Simulation summary

## ScInN2 (Pmc21), (010) surface, 6.1 Å film
LDA results
electron affinity: 4.31 eV

## Ag3CuAl2 (P4mm, No. 99), (110)-oriented surface, 10.7 Å slab
PBEsol results
work function Φ: 4.54 eV

## ordered LaNiGe0.5Si0.5 (P4mm, No. 99), In atom occupying a Si lattice site, 1 out of 4
vdW-DF-cx results
remark: doubtful: it includes the strain energy of another functional's geometry
ΔE_sub: 0.97 eV

## CdSnO3 (R3c)
HSE06 results
calculated widest band gap in the vicinity of the Fermi level: 2.499 eV
calculated HOMO-LUMO energy gap ΔEHL: 2.499 eV
experimental value: CdSnO3 (Pnma): band gap 3.0 eV (powder)

## Cs2RbGaF6 (Fm-3m), neutral Rb-on-Cs antisite, 40-atom cell, from the pure elements
PBEsol+D3 results
remark: doubtful: it includes the strain energy of another functional's geometry
formation enthalpy: 0.15 eV

## Zr3In2Al (P4/mmm, No. 123)
r2SCAN results
c33: 156.8 GPa
c44: 85.86 GPa
ν (Hill average): 0.267
speed of sound (longitudinal, polycrystalline): 5.066 km s⁻¹
speed of sound (shear waves, polycrystal): 2.854 km s⁻¹
elastic-constant Debye temperature TD: 342.4 K

## Ir4Al (I4/m, No. 87), (100)-oriented surface, 9.0 Å slab
optPBE-vdW results
surface energy σ: 2.99 J m-2

## LiCN (Pnma, No. 62), (110)-oriented surface, 10.1 Å slab
HSE12 results
electron affinity: 1.22 eV

## TaWMo2N4 (C2, No. 5), neutral Mo-site vacancy (site 2 of 2), supercell size: 24 atoms
HSEsol results
near-Fermi-level density of states (DOS, window half-width ≈ 0.4 eV): 0.232 states/eV per atom

## Fe3Ni4Ga (Fmmm)
PBEsol+DMFT results
calculated energy band gap: 0.00 eV

## CaMn4Ge6 (I-42m, No. 121), (001)-oriented surface, 8.7 Å slab
HSE06 results
remark: doubtful: it includes the strain energy of another functional's geometry
surface energy σ: 0.73 J m-2

## BeZnS2 (Pna21), (100) surface, 12.4 Å film
LDA results
calculated smallest direct gap: 3.003 eV

## K3AuSe2 (R-3c, No. 167), neutral Se interstitial, supercell size: 24 atoms
PBEsol results
calculated widest band gap in the vicinity of the Fermi level: 1.855 eV
calculated HOMO-LUMO energy gap ΔEHL: 1.855 eV

## ordered WSe0.5Te1.5 (P-3m1, No. 164), As atom occupying a Se lattice site, 1 out of 8
DD-r2SCANH results
remark: doubtful: the step to a band edge, which was taken from another method's bands, may not hold here
calculated HOMO-LUMO energy gap ΔEHL: 0.000 eV

## W2MoAl (P42/mmc, No. 131), In atom occupying an Al lattice site, 1 out of 8
r2SCAN+SOC results
near-Fermi-level density of states (DOS, window half-width ≈ 0.4 eV): 0.400 states/eV per atom

## Ga5ScN6 (C2/m)
r2SCAN results
average electron effective mass: 0.38 m₀